optB88-vdW predicts that 2H-WS2 (P63/mmc) has a shear modulus (Hill average) of 41.23 GPa, a Young's modulus (Hill average) of 101.3 GPa, an elastic constant C11 of 244.0 GPa, an elastic constant C12 of 58.10 GPa and an elastic constant C13 of 12.15 GPa. Measurements on WS2 (P63/mmc) find a Young's modulus of 302.4 GPa (monolayer).

PET-OMat-S (machine-learned potential) gives Li2La2GaSi2 (Cmc21) a shear modulus (Hill average) of 38.23 GPa, a Young's modulus (Hill average) of 93.41 GPa, a Poisson's ratio (Hill average) of 0.222, a longitudinal speed of sound in a polycrystal of 4.842 km/s, a transverse speed of sound in a polycrystal of 2.896 km/s and an elastic Debye temperature of 341.9 K.

PET-OMat-S (machine-learned potential) gives V2WRe (Fm-3m) a shear modulus (Hill average) of 99.50 GPa, a Young's modulus (Hill average) of 264.7 GPa, an elastic constant C11 of 429.2 GPa, an elastic constant C12 of 175.5 GPa, an elastic constant C44 of 84.52 GPa and a Poisson's ratio (Hill average) of 0.330.

SevenNet-0 (machine-learned potential) predicts that LaBiAl2O6 (P-3m1) has a shear modulus (Hill average) of 27.17 GPa, a Young's modulus (Hill average) of 77.03 GPa, an elastic constant C11 of 155.8 GPa, an elastic constant C12 of 151.2 GPa, an elastic constant C13 of 142.6 GPa and an elastic constant C33 of 249.1 GPa.

MACE-MPA-0 (machine-learned potential) gives ordered Ta0.5Nb0.5Al3 (Cmmm) a shear modulus (Hill average) of 117.2 GPa, a Young's modulus (Hill average) of 283.0 GPa, a Poisson's ratio (Hill average) of 0.208, a longitudinal speed of sound in a polycrystal of 7.337 km/s, a transverse speed of sound in a polycrystal of 4.457 km/s and an elastic Debye temperature of 590.1 K.

PET-OMat-S (machine-learned potential) gives Hf4Cr2CN (P-3m1) a shear modulus (Hill average) of 71.62 GPa, a Young's modulus (Hill average) of 187.0 GPa, an elastic constant C11 of 276.4 GPa, an elastic constant C12 of 119.9 GPa, an elastic constant C13 of 98.48 GPa and an elastic constant C33 of 259.2 GPa.

MACE-MPA-0 (machine-learned potential) gives ordered Cd0.5Mg0.5SnO3 (R3) a shear modulus (Hill average) of 56.49 GPa, a Young's modulus (Hill average) of 148.6 GPa, an elastic constant C11 of 258.5 GPa, an elastic constant C12 of 120.7 GPa, an elastic constant C13 of 75.41 GPa and an elastic constant C33 of 181.8 GPa.

EAM (force field) predicts that Fe5Co2Pd3 (P4/mmm) has a shear modulus (Hill average) of 47.77 GPa, a Young's modulus (Hill average) of 130.8 GPa, an elastic constant C11 of 233.5 GPa, an elastic constant C12 of 119.1 GPa, an elastic constant C13 of 158.8 GPa and an elastic constant C33 of 171.3 GPa.

MACE-MPA-0 (machine-learned potential) gives CsPbBr3 (Pm-3m) (on the lattice of CsPbI3) a shear modulus (Hill average) of 4.78 GPa, a Young's modulus (Hill average) of 11.49 GPa, an elastic constant C11 of 12.92 GPa, an elastic constant C12 of 3.16 GPa, an elastic constant C44 of 4.71 GPa and a Poisson's ratio (Hill average) of 0.201. In the lab, unstrained CsPbBr3 (Pnma) shows a Young's modulus of 15.8 GPa.

MACE-MPA-0 (machine-learned potential) gives BeSO4 (I-4) a shear modulus (Hill average) of 31.97 GPa, a Young's modulus (Hill average) of 71.03 GPa, an elastic constant C11 of 79.30 GPa, an elastic constant C12 of -19.08 GPa, an elastic constant C13 of 20.84 GPa and an elastic constant C33 of 83.55 GPa.

PET-OMat-S (machine-learned potential) predicts that La2ScHf (Pmm2) has a shear modulus (Hill average) of 22.04 GPa, a Young's modulus (Hill average) of 56.00 GPa, a Poisson's ratio (Hill average) of 0.270, a longitudinal speed of sound in a polycrystal of 3.126 km/s, a transverse speed of sound in a polycrystal of 1.754 km/s and an elastic Debye temperature of 189.1 K.

PBEsol predicts that ordered In0.5Al0.5P0.5Sb0.5 (Pmm2) (at the lattice parameters of InGaPSb) has a shear modulus (Hill average) of 29.34 GPa, a Young's modulus (Hill average) of 75.85 GPa, a Poisson's ratio (Hill average) of 0.293, a longitudinal speed of sound in a polycrystal of 4.688 km/s and a transverse speed of sound in a polycrystal of 2.538 km/s.

PBEsol gives ordered SnS0.5Se0.5 (P4/mmm) a shear modulus (Hill average) of 31.73 GPa, a Young's modulus (Hill average) of 80.49 GPa, an elastic constant C11 of 98.17 GPa, an elastic constant C12 of 62.93 GPa, an elastic constant C13 of 12.76 GPa and an elastic constant C33 of 148.3 GPa.

PBE gives ZnO (F-43m) a shear modulus (Hill average) of 40.60 GPa, a Young's modulus (Hill average) of 110.3 GPa, an elastic constant C11 of 157.2 GPa, an elastic constant C12 of 116.9 GPa and an elastic constant C44 of 64.65 GPa. Experimentally, ZnO (P63mc) has a shear modulus of 45.5 GPa (298 K, isotropic average from single-crystal elastic constants). Experimentally, ZnO (wurtzite, P63mc) has a Young's modulus of 124 GPa.

PBEsol gives AlN (Fm-3m) a shear modulus (Hill average) of 236.3 GPa, a Young's modulus (Hill average) of 543.3 GPa, an energy relative to the zinc blende structure of 43.49 meV/atom, a Poisson's ratio (Hill average) of 0.150 and a longitudinal speed of sound in a polycrystal of 11.86 km/s. Experiment gives AlN (P63mc) a shear modulus of 135 GPa (isotropic average of measured elastic constants) and a longitudinal speed of sound of 10.7 km/s (ceramic, density 3.23 g/cm3). Experiment gives AlN (phase not stated) a Young's modulus of 320 GPa (298 K, sintered engineering ceramic, bending). Experiment gives AlN (wurtzite, P63mc) a Poisson's ratio of 0.239.

rigid-ion Morse (force field) gives Ba3SnTi2O9 (P4/mmm) a shear modulus (Hill average) of 90.74 GPa, a Young's modulus (Hill average) of 228.8 GPa, an elastic constant C11 of 240.1 GPa, an elastic constant C12 of 115.4 GPa, an elastic constant C13 of 119.2 GPa and an elastic constant C33 of 246.1 GPa.